Computed values

GGA-PBEsol predicts that Ir3PtCoNi (space group Pc, No. 7) (m/n superlattice, m = 2, n = 2) has a net moment of 0.47 μB per atom.

PET-OMat-S (machine-learned potential) gives Co2Al2SiGe (space group P4/nmm) (2 + 2 superlattice) an elastic constant C44 of 61.11 GPa, a Poisson's ratio (Hill average) of 0.280, a longitudinal speed of sound in a polycrystal of 6.455 km/s, a transverse speed of sound in a polycrystal of 3.568 km/s and an elastic Debye temperature of 493.0 K.

GGA-PBEsol predicts that BiInAsP (space group R3m) (4 + 4 superlattice) has a density of states within about 0.4 eV of the Fermi level of 0.436 states/eV per atom.

r²SCAN gives K2AlRhSeS3 (space group Cm, No. 8) (m/n superlattice, m = 2, n = 2) a volume of 21.1 Å³ per atom.

r²SCAN gives Pb3SnSeSTe2 (space group Pm, No. 6) (m/n superlattice, m = 2, n = 2) (remark: doubtful: the cells may differ in a second way, such as a distortion that only some of them made, so their differences needn't come from the stated change) an onset of strong absorption (10 per μm) of 1.375 eV, a reflectance at 589 nm of 55.49 %, a refractive index at 589 nm of 5.726 and an extinction coefficient at 589 nm of 2.494.

MACE-MPA-0 (machine-learned potential) predicts that MgCo2Zn3SnSi (space group P3m1, No. 156) (m/n superlattice, m = 1, n = 1) has a shear modulus (Hill average) of 53.64 GPa, a Young's modulus (Hill average) of 139.8 GPa, an elastic constant C11 of 218.8 GPa, an elastic constant C12 of 124.4 GPa, an elastic constant C13 of 56.50 GPa and an elastic constant C33 of 177.8 GPa.

AM05 predicts that BaSrZn2Si2 (space group P4mm, No. 99) has a computed band gap of 0.00 eV.

AM05 predicts that Li2LaYCu4P4 (space group P-3m1, No. 164) (m/n superlattice, m = 2, n = 2) has an energy of formation of -0.83 eV per atom.

GGA-PBEsol gives MgPtGa (space group P63/mmc, No. 194) a density of states within about 0.4 eV of the Fermi level of 0.305 states/eV per atom.

GGA-PBEsol predicts that AlB2-type magnesium diboride (space group P6/mmm, No. 191) has a density of states within about 0.4 eV of the Fermi level of 0.228 states/eV per atom, a shear modulus (Hill average) of 124.9 GPa, a Young's modulus (Hill average) of 294.6 GPa, an elastic constant C11 of 435.5 GPa, an elastic constant C12 of 56.14 GPa and an elastic constant C13 of 43.67 GPa. In the lab, it shows a shear modulus of 115.6 GPa (polycrystal, 295 K, resonant ultrasound spectroscopy) and a Young's modulus of 272.5 GPa (ceramic, resonant ultrasound spectroscopy).

GGA-PBEsol predicts that IrCo3 (space group Imm2, No. 44) has an energy of formation of 0.02 eV per atom.

AM05 gives AgAlGaS3Br (space group Cm) (1 + 1 superlattice) (remark: doubtful) a hole mass (harmonic mean over directions) of 1.155 m_e.

OFR2 gives SrMg2InO (space group P4/mmm, No. 123) a density of states within about 0.4 eV of the Fermi level of 0.345 states/eV per atom.

r²SCAN gives Ba2CPNI2 (space group Cm, No. 8) an onset of strong absorption (10 per μm) of 3.147 eV, a reflectance at 589 nm of 14.45 %, a refractive index at 589 nm of 2.226, an extinction coefficient at 589 nm of 0.000, a refractive index at 193 nm of 2.083 and an extinction coefficient at 193 nm of 1.158.

r²SCAN predicts that FrZnAs (space group P-6m2, No. 187) has a volume of 31.7 Å³ per atom.

LDA (VWN) gives SmBiO2Br2 (space group P4mm) (1 + 1 superlattice) (remark: doubtful: the average over energy may be far from the value at the Fermi level itself, and can even change the other way) a density of states within about 0.4 eV of the Fermi level of 1.419 states/eV per atom.